Within PET-MAD-S 1.6 (machine-learned potential), tetragonal PbHfO₂S in P4/mmm, No. 123 (pressurized to 12 GPa) is found to have a volume of 16 Å³ per atom.
Within GFN1-xTB (tight binding), h-BN ((0001) in-plane biaxial strain of +1.5%) is found to have a volume of 9 Å³ per atom. When unstrained BN (P63/mmc) is measured, the volume is 9.04 Å³/atom (diffraction).